Calculated properties

r2SCAN+SOC gives the (10-10) surface of GdAuSn in #186 (4.0 Å thin film) a theoretical band gap of 0.00 eV.

hybrid DFT (HSE06) predicts that Zn3S2Se in #157 has a theoretical band gap of 2.88 eV.

HISS predicts that a film, in (100) orientation, of Zr2Co2Sn (~11 Å thick, indexed on the ordered crystal's axes, outermost Co replaced by Ir) has a theoretical band gap of 0.00 eV.

GW (G₀W₀@r2SCAN) gives Ag2GaAlTe4 in #42 a theoretical band gap of 1.02 eV.

hybrid DFT (HSE06) gives the (010) surface of Au4Cu2Zn3 in #12 (5.7 Å thin film) a theoretical band gap of 0.00 eV.

r2SCAN+SOC gives ZrAuGa in #187 a theoretical band gap of 0.00 eV.

MS2 gives the (0001) surface of ScAl2Si2 in #164 (6.2 Å thin film) a theoretical band gap of 0.00 eV.

HISS predicts that a (010) film of Bi2InSbTe6 (about 10 Å thick (on the ordered crystal's own axes), with V for the outermost Sb) has a theoretical band gap of 0.00 eV.

hybrid DFT (HSE06) predicts that the (001) surface of VNiGe in #62 (7.0 Å thin film) has a theoretical band gap of 0.00 eV.

hybrid DFT (HSE06) gives the (11-20) surface of CsRbCd2P2 in #164 (6.6 Å thin film) a theoretical band gap of 1.32 eV.

r2SCAN+rVV10 predicts that the (100) surface of La2Ir2Ni in #71 (4.3 Å thin film) has a theoretical band gap of 0.00 eV.

BEEF-vdW gives the (010) surface of LiPoO2Br in #11 (8.2 Å thin film) a theoretical band gap of 2.78 eV.

DFT (r2SCAN) gives the (100) surface of Ba2Fe2OSe2F2 in #139 (8.2 Å thin film) a theoretical band gap of 0.00 eV.

hybrid DFT (HSE06) predicts that the (001) surface of MnNi2 in I41/amd (21.5 Å film) has a theoretical band gap of 0.00 eV.

hybrid DFT (HSE06) gives the (100) surface of AuCu2SiS4 in #121 (13.4 Å thin film) a theoretical band gap of 0.00 eV.

hybrid DFT (HSE06) gives Zr2VN2 in #12 a theoretical band gap of 0.00 eV.

SG4 gives the (110) surface of ZnSnBi2 in #122 (6.9 Å thin film) a theoretical band gap of 0.00 eV.

PBEsol+DMFT gives the (110) surface of MgSc3Fe2 in #123 (4.4 Å thin film) a theoretical band gap of 0.00 eV.

HISS gives Ca2Ti3O8 in #12 a theoretical band gap of 5.24 eV.

HISS gives Sc3Cu in #71 a theoretical band gap of 0.00 eV.

hybrid DFT (HSE06) predicts that the (110) surface of Sc3AgIn2 in P4/mmm (7.1 Å film) has a theoretical band gap of 0.00 eV.

DFT-PBEsol predicts that the (10-10) surface of LaScCu4 in #191 (7.3 Å thin film) has a theoretical band gap of 0.00 eV.

r2SCAN+SOC predicts that the (100) surface of CaSc2Pd2 in #127 (11.7 Å thin film) has a theoretical band gap of 0.00 eV.

When bulk SiO2 (P42/mnm) is measured, the optical gap is 8.75 eV (single crystal, 290 K, optical absorption threshold). MVS predicts that the (101) surface of stishovite (SiO2) in #136 (9.0 Å thin film) has a theoretical band gap of 5.47 eV.